{"formula": "ZrTaSn2Se8", "sg": "P2/m", "case": "sheet, 1 layer", "xc": "DFT (LDA)", "work function [eV]": 5.65}
{"formula": "CsSrCl3 (100) surface", "sg": "P4/mbm", "case": "7.8 Å film", "xc": "HSE12s", "E_vac − E_CBM [eV]": 1.62}
{"formula": "Ag4In2SbAsSe8", "sg": "Cm", "xc": "PBEsol+D3", "remark": "doubtful: it includes the strain energy of another functional's geometry", "energy relative to the composition-weighted average of Ag2InSbSe4 and Ag2InAsSe4 in their Aem2 forms [meV/atom]": 0.760}
{"formula": "Ca2Pt4GaSi3", "sg": "P-4m2", "xc": "N12", "N(E) within ~0.4 eV of EF [states/eV per atom]": 0.507}
{"formula": "Ba2Sr2Ca3", "sg": "R-3m", "case": "neutral Ca-on-Ba antisite, 28-atom cell, from the pure elements", "xc": "optB88-vdW", "remark": "doubtful: it includes the strain energy of another functional's geometry", "E_f [eV]": 0.12}
{"formula": "skippenite (Bi2Se2Te)", "case": "substitutional germanium on the selenium site (Ge(Se)), 1 in 14", "xc": "DFT (LDA)", "computed width of the largest electronic gap close to EF [eV]": 0.241, "computed HOMO-LUMO gap [eV]": 0.037, "measured": "undoped Bi2Se2Te (alloy, R-3m): band gap = 0.25 eV (ARPES at 10-80 K)"}
{"formula": "monoclinic WO3", "sg": "P21/c", "case": "substitutional lead on the tungsten site (Pb(W)) (site 2 of 2), 1 in 8", "xc": "vdW-DF-cx", "remark": "doubtful: the moment doesn't fit the electron count, so bands are partly filled on this k-mesh", "total spin moment per cell [μB]": 1.05, "maximum local spin moment [μB]": 0.102}
{"formula": "ScMo2Al4", "sg": "I4/mmm", "case": "(101) surface, 16.5 Å film", "xc": "SG4", "N(E) within ~0.2 eV of EF [states/eV per atom]": 0.512}
{"formula": "GaAl2P2As", "sg": "Cm", "case": "neutral vacancy on the arsenic sublattice (V(As)), 36-atom cell, from the pure elements", "xc": "hybrid DFT (HSE06)", "remark": "doubtful: it includes the strain energy of another functional's geometry", "E_f [eV]": 4.42}
{"formula": "Ba3SrSeTe3", "sg": "Amm2", "xc": "DFT (PBEsol)", "orientationally averaged effective hole mass (harmonic average) [m0]": 0.396, "GH [GPa]": 19.64, "Hill-averaged Young's modulus [GPa]": 49.54, "energy relative to the composition-weighted average of Ba4SeTe3 and Sr4SeTe3 in their Cmmm forms [meV/atom]": 11.76, "Poisson's ratio (Voigt–Reuss–Hill average)": 0.261, "polycrystalline P-wave velocity [km/s]": 3.438}
{"formula": "Al2S2Te", "sg": "C2/m", "xc": "r2SCAN+D3(BJ)", "CBM effective mass [m0]": 0.61}
{"formula": "La3In4Ge", "sg": "I4/mcm", "case": "neutral vacancy on the germanium sublattice (V(Ge)), 32-atom cell, from the pure elements", "xc": "hybrid DFT (HSE06)", "remark": "doubtful: it includes the strain energy of another functional's geometry", "E_f [eV]": 0.97}
{"formula": "Mg3V2O8", "sg": "R-3m", "case": "(0001) surface, 4.6 Å film", "xc": "DFT (r2SCAN)", "E_vac − E_CBM [eV]": 3.43}
{"formula": "Hf2Se3Te", "sg": "P3m1", "case": "substitutional phosphorus on the tellurium site (P(Te)) (site 1 of 2), 1 in 8", "xc": "MACE-MPA-0 (machine-learned potential)", "remark": "doubtful: it includes the strain energy of another functional's geometry", "ΔE_sub [eV]": 0.65}
{"formula": "Mg3Bi2 (0001) surface", "sg": "R-3c", "case": "14.3 Å film", "xc": "DFT (PBEsol)", "VBM depth below vacuum [eV]": 5.06}
{"formula": "Ir3RhCo4", "sg": "R3m", "case": "(11-20) surface, 5.3 Å film", "xc": "DFT (r2SCAN)", "average nearest-neighbor distance [angstrom]": 2.416, "z_max − z_min of the slab's atomic positions [angstrom]": 4.111, "separation of the closest pair of atoms [angstrom]": 2.301}
{"formula": "Pb2SSe (110) surface", "sg": "I41/amd", "case": "8.5 Å film", "xc": "DFT (LDA)", "VBM depth below vacuum [eV]": 4.85}
{"formula": "TiMo3W2PtAl", "sg": "Pm", "xc": "MACE-MPA-0 (machine-learned potential)", "GH [GPa]": 104.2, "Hill-averaged Young's modulus [GPa]": 275.5, "maximum zone-centre phonon frequency ω_max of the modelled cell [cm-1]": 322.6, "energy relative to the composition-weighted average of TiMo5PtAl and TiW5PtAl in their Pmm2 forms [meV/atom]": 1.827, "Poisson's ratio (Voigt–Reuss–Hill average)": 0.322, "polycrystalline P-wave velocity [km/s]": 5.693}
{"formula": "Hf4S7Se", "sg": "Cm", "xc": "r2SCAN+D3(BJ)", "average interlayer spacing [angstrom]": 5.936}
{"formula": "GaAlN2 (010) surface", "sg": "Pna21", "case": "6.3 Å film", "xc": "DFT (PBEsol)", "specific surface energy [J m⁻²]": 2.13}
{"formula": "Pd5SnP", "sg": "P4/mmm", "xc": "DFT (r2SCAN)", "a-axis length [angstrom]": 3.959, "c-axis lattice parameter [angstrom]": 6.964}
{"formula": "Ba3LaO4 (010) surface", "sg": "C2/m", "case": "3.8 Å film", "xc": "vdW-DF-cx", "N(E) within ~0.2 eV of EF [states/eV per atom]": 0.347}
{"formula": "Ca3Pd4Sn2 (010) surface", "sg": "C2/m", "case": "4.5 Å film", "xc": "DFT (r2SCAN)", "average nearest-neighbor distance [angstrom]": 2.720, "z_max − z_min of the slab's atomic positions [angstrom]": 2.825, "separation of the closest pair of atoms [angstrom]": 2.623}
{"formula": "Pb8Se3Te5", "sg": "P2/m", "case": "neutral Pb vacancy (site 3 of 5), 32-atom cell, from the pure elements", "xc": "DFT (LDA)", "remark": "doubtful: it includes the strain energy of another functional's geometry", "E_f [eV]": 2.32}
{"formula": "In2AlF6", "sg": "C2/m", "xc": "SevenNet-l3i5 (machine-learned potential)", "lowest optical-branch frequency at the BZ center (negative for an imaginary mode) [cm-1]": 18.03}
{"formula": "ScHfPt", "sg": "Pnma", "case": "neutral vacancy on the platinum sublattice (V(Pt)), 24-atom cell", "xc": "HSEsol", "N(E) within ~0.4 eV of EF [states/eV per atom]": 0.471}
{"formula": "SiN2", "sg": "Pa-3", "xc": "hybrid DFT (HSE06)", "cell volume per atom [Å3/atom]": 7.2}
{"formula": "Li2AlGaTe4", "sg": "Pc", "xc": "optB88-vdW", "computed Eg [eV]": 1.77}
{"formula": "B2 IrAl", "case": "substitutional zirconium on the iridium site (Zr(Ir)), 1 in 16", "xc": "DFT (r2SCAN)", "a-axis length [angstrom]": 3.018, "avg. dopant–NN distance (8 neighbors) [angstrom]": 2.719, "relative change in mean atomic volume [%]": 2.601}
{"formula": "Fe2Ge", "sg": "P-62m", "xc": "DFT (PBEsol)", "c13 [GPa]": 155.8, "c33 [GPa]": 171.4, "c44 [GPa]": 80.95, "maximum local spin moment [μB]": 2.282, "Poisson's ratio (Voigt–Reuss–Hill average)": 0.362, "polycrystalline P-wave velocity [km/s]": 5.460}
{"formula": "CoIn5 (100) surface", "sg": "I4/mcm", "case": "6.9 Å film", "xc": "DFT (PBEsol)", "average nearest-neighbor distance [angstrom]": 2.619, "z_max − z_min of the slab's atomic positions [angstrom]": 5.929, "separation of the closest pair of atoms [angstrom]": 2.565}
{"formula": "Hf3CoNi2Al3", "sg": "P-62m", "xc": "DFT (r2SCAN)", "B0 [GPa]": 158}